Calculated properties

Cd3Zn2Se3Te2 (R3m, no. 160), under 4 GPa by r²SCAN -> a 3.936 Å, cell parameter along the c axis 49.31 Å, ρ_calc 7.232 g/cm3, ⟨d_NN⟩ 2.772 Å, shortest Cd–neighbor distance in the first coordination shell 2.778 Å, largest Cd–ligand distance in the first coordination shell 2.953 Å
SnTe (Pnma, no. 62), uniaxially strained by +1% along [010] by r2SCAN+rVV10 -> a 12.28 Å, b 4.470 Å, cell parameter along the c axis 4.729 Å, ρ_calc 6.305 g/cm3, ⟨d_NN⟩ 2.947 Å, shortest Te–neighbor distance in the first coordination shell 2.947 Å [lab value: unstrained SnTe (Fm-3m): density 6.445 g/cm³ (single crystal, 300 K)]
NaClF (I4/mmm) by HSE06 -> a 3.370 Å, cell parameter along the c axis 18.80 Å, ρ_calc 2.408 g/cm3, ⟨d_NN⟩ 2.189 Å
Pd2NiSn4 (R-3m, no. 166), uniaxially strained by +4.5% along [1-100] by r²SCAN -> a 4.328 Å, ρ_calc 8.666 g/cm3, ⟨d_NN⟩ 2.640 Å, strain averaged over the two transverse directions -1.674 %
MoN (P63/mmc, no. 194), (11-20) plane strained biaxially by -1% by r²SCAN -> a 2.830 Å, cell parameter along the c axis 11.28 Å, ρ_calc 9.260 g/cm3, ⟨d_NN⟩ 2.140 Å, shortest Mo–neighbor distance in the first coordination shell 2.122 Å, largest Mo–ligand distance in the first coordination shell 2.199 Å [lab value: unstrained MoN (phase not stated): density 9180 kg/m³]
Se (C2/c, no. 15) by r2SCAN+D3(BJ) -> a 20.29 Å, b 10.28 Å, cell parameter along the c axis 9.158 Å, ρ_calc 4.462 g/cm3, ⟨d_NN⟩ 2.347 Å, β (conventional cell) 99.91 degrees [lab value: Se (hexagonal (metallic), P3121): density 4.79 g/cm³]
MgRh4Al3 (Cmmm) by r²SCAN -> a 6.006 Å, b 12.01 Å, cell parameter along the c axis 2.989 Å, ρ_calc 7.961 g/cm3, ⟨d_NN⟩ 2.578 Å
PbCdS2 (P3m1, no. 156) by r²SCAN -> a 4.197 Å, cell parameter along the c axis 7.854 Å, ρ_calc 5.319 g/cm3, ⟨d_NN⟩ 2.617 Å, shortest S–neighbor distance in the first coordination shell 2.540 Å, largest S–ligand distance in the first coordination shell 2.768 Å
Ti3Fe4Ga (P4/mmm) by r²SCAN -> a 2.930 Å, cell parameter along the c axis 11.55 Å, ρ_calc 7.311 g/cm3, ⟨d_NN⟩ 2.511 Å, shortest Ga–neighbor distance in the first coordination shell 2.510 Å, largest Ga–ligand distance in the first coordination shell 2.930 Å
tetragonal Mo2B, uniaxially strained by +0.5% along [001] by r²SCAN -> a 5.536 Å, cell parameter along the c axis 4.781 Å, ρ_calc 9.191 g/cm3, ⟨d_NN⟩ 2.378 Å, shortest B–neighbor distance in the first coordination shell 2.378 Å, largest B–ligand distance in the first coordination shell 2.391 Å [lab value: unstrained Mo2B (tetragonal, I4/mcm): a = 5.543 Å, density 9.2 g/cm³ (298 K)]
TaNb2WTe8 (Imm2) by rVV10 -> a 3.717 Å, b 27.61 Å, cell parameter along the c axis 6.425 Å, ρ_calc 7.917 g/cm3, ⟨d_NN⟩ 2.809 Å
CeRhIn (P-62m), -0.75% biaxial strain in the (0001) plane by r²SCAN -> a 7.519 Å, cell parameter along the c axis 3.982 Å, ρ_calc 9.144 g/cm3, ⟨d_NN⟩ 2.862 Å, shortest Rh–neighbor distance in the first coordination shell 2.742 Å, largest Rh–ligand distance in the first coordination shell 3.017 Å [lab value: unstrained CeRhIn (P-62m): a = 7.552, c = 4.055 Å]